formula; space group; system; functional; remark; result; experimental value
C₁₀H₄O₂Se₄; P1̄, no. 2; on the lattice of C10H4O2S4; rVV10; -; calculated smallest direct gap 0.196 eV; -
Sc₅P₄Se; Immm, no. 71; -; SevenNet-l3i5 (machine-learned potential); -; "shear modulus (Hill average) 40.13 GPa; Young's modulus (Hill average) 105.9 GPa; Poisson's ratio (Hill average) 0.320; longitudinal speed of sound in a polycrystal 6.398 km/s; transverse speed of sound in a polycrystal 3.291 km/s; elastic Debye temperature 410.0 K"; -
Sc₃Au₂Ga; P4/mmm, no. 123; -; r2SCAN meta-GGA; -; volume 19.2 Å³/atom; -
Ba₂LaTaO₆; R3̄, no. 148; +1.5% uniaxial strain along [1-100], other dimensions held; GW (G0W0@PBE); -; calculated smallest direct gap 5.062 eV; -
ZrAgAl; P6̄2m, no. 189; -; DFT (PBEsol); -; "density 6.833 g/cm³; mean distance to the nearest neighbour 2.693 Å; lattice constant a 6.762 Å; lattice constant c 4.162 Å; mean distance from the Ag site to its 9 nearest neighbours 2.777 Å"; -
C₂₆H₁₂Se₈; P1̄, no. 2; -; DD-RSH-CAM; -; calculated smallest direct gap 2.964 eV; -
C₃H₆Cl₆Si₃; P1̄, no. 2; -; r2SCAN+D3(BJ)-ATM; -; hole mass (harmonic mean over directions) 2.923 m_e; -
FeCo2Si; P4/mmm; -; RPA@PBEsol; doubtful: it includes the strain energy of another functional's geometry; formation energy -0.26 eV/atom; FeCo2Si (Fm-3m): formation enthalpy = -154 kJ/mol (powder, 298 K, high-temperature direct synthesis calorimetry)
ordered Ga₀.₂Al₀.₈P₀.₄Sb₀.₅As₀.₁; C2, no. 5; -1% biaxial strain in the (001) plane; HSE06 hybrid DFT; -; "calculated smallest direct gap 1.365 eV; energy relative to the unstrained cell 1.872 meV/atom; mean in-plane stress, positive in tension -1.147 GPa"; -
Hf₃Ge₂; P4/mbm, no. 127; -1.2% biaxial strain in the (001) plane; HSEsol+SOC; -; calculated band gap 0.00 eV; unstrained Hf3Ge2 (P4/mbm): band gap = 0 eV (metallic, no gap)
CaIrSn₂; Cmcm, no. 63; -; r2SCAN meta-GGA; -; "reflectance at 589 nm 45.89 %; refractive index at 589 nm 3.153; extinction coefficient at 589 nm 2.462; refractive index at 193 nm 1.563; extinction coefficient at 193 nm 2.283"; -
Nb₄Mn₂Ir₄NiPtAl₄; I4̄2m, no. 121; -; DFT (PBEsol); -; density of states within about 0.4 eV of the Fermi level 0.557 states/eV per atom; -
Pt₃Al₄; R3̄m, no. 166; -; MS-PBEl; -; density of states within about 0.2 eV of the Fermi level 0.359 states/eV per atom; -
Ir2CoPtSi2; P3m1; -; optB88-vdW; doubtful: it includes the strain energy of another functional's geometry; formation energy -0.31 eV/atom; -
Y3PdNiCuSi3; P-6; -; r2SCAN meta-GGA; -; density of states within about 0.2 eV of the Fermi level 0.283 states/eV per atom; -
ordered Hf₀.₅Ti₀.₅Nb₀.₅Ta₀.₅C₂; P1̄, no. 2; -0.8% biaxial strain in the (100) plane; r2SCAN meta-GGA; -; "lattice constant a 5.502 Å; lattice constant b 6.283 Å; lattice constant c 6.283 Å; density 10.25 g/cm³; mean distance to the nearest neighbour 2.212 Å; shortest distance from Hf to its first shell of neighbours 2.260 Å"; -
ordered Mg₀.₅Cd₀.₅CoNiIn; P4̄m2, no. 115; at 2 GPa; DFT (PBEsol); -; change in volume -1.460 %; -
PtCu3Al6; P3m1; +2.4% biaxial strain in the (0001) plane; r2SCAN meta-GGA; -; strain normal to the (0001) plane -1.002 %; -
ordered Hf₂In₀.₅Ga₀.₅; Cmmm, no. 65; -1.2% uniaxial strain along [010]; r2SCAN meta-GGA; -; calculated band gap 0.00 eV; -
NaTl₂TaSe₄; I4̄2m, no. 121; -; GAM; -; calculated smallest direct gap 1.665 eV; -
Hf₂Pd₃Au₄; C2/m, no. 12; -; DFT-LDA; -; density of states within about 0.2 eV of the Fermi level 0.325 states/eV per atom; -
Co₅Pd₄Ni; P3m1, no. 156; +2% uniaxial strain along [1-100], other dimensions held; EAM (force field); -; "energy relative to the unstrained cell 4.063 meV/atom; uniaxial stress, positive in tension 4.970 GPa"; -
ordered Hf₀.₂₅Ti₀.₇₅Se₂; C2/m, no. 12; at 2 GPa; r2SCAN meta-GGA; -; density of states within about 0.4 eV of the Fermi level 0.208 states/eV per atom; -
NbNi₃Ge₂; P6₃/mmc, no. 194; -; r2SCAN meta-GGA; -; volume 12.8 Å³/atom; -